Simulation summary

Experiment gives PtFe (P4/mmm) an ordered moment of 2.8 μB (for Fe, by neutron diffraction, on a bulk sample).
Q: What does OFR2 give for L10 PtFe (remark: not the ground state)?
A: The density of states N(E) averaged over approximately E_F ± 0.4 eV is 1.068 states/eV per atom and the max. atomic spin moment m_s is 3.046 μB.

Q: What does MGGAC give for LiZrCoSi in P-43m?
A: The density of states N(E) averaged over approximately E_F ± 0.4 eV is 0.264 states/eV per atom, the electron spin polarization in an energy window around E_F is 14.28 % and the max. atomic spin moment m_s is 1.545 μB.

Task: estimate the DFT-PBEsol result for NbPdSi in Pnma ((010) in-plane biaxial strain of +1.2%).
Answer: density of states N(E) averaged over approximately E_F ± 0.4 eV 0.563 states/eV per atom, total energy per atom referenced to zero strain 3.031 meV atom⁻¹ and avg. in-plane stress (+ = tension) 2.642 GPa

Q: What does TM give for MgSiB₄ in Immm?
A: The density of states N(E) averaged over approximately E_F ± 0.4 eV is 0.154 states/eV per atom.

Task: estimate the LAK result for TaWN₂ in P-3m1.
Answer: density of states N(E) averaged over approximately E_F ± 0.4 eV 0.344 states/eV per atom

Q: What does DFT-r2SCAN give for RuCu₁₁ in C2/m?
A: The density of states N(E) averaged over approximately E_F ± 0.4 eV is 0.446 states/eV per atom, the Voigt–Reuss–Hill shear modulus is 55.70 GPa, the Young's modulus E in the Hill approximation is 150.9 GPa, the Hill-averaged Poisson ratio is 0.355, the polycrystalline P-wave velocity is 5.111 km s⁻¹ and the transverse elastic wave velocity in the polycrystal is 2.424 km s⁻¹.

Task: estimate the rev-vdW-DF2 result for ZrMo₃Se₂Te₆ in P3m1 (lattice parameters set to TiMo₃Se₂Te₆ values).
Answer: density of states N(E) averaged over approximately E_F ± 0.4 eV 0.329 states/eV per atom

Task: estimate the DFT-PBEsol result for FePt₃Ni₁₂ in P4/mmm (lattice parameters set to FeCo₃Ni₁₂ values).
Answer: density of states N(E) averaged over approximately E_F ± 0.4 eV 1.323 states/eV per atom, electron spin polarization in an energy window around E_F -37.27 % and max. atomic spin moment m_s 2.677 μB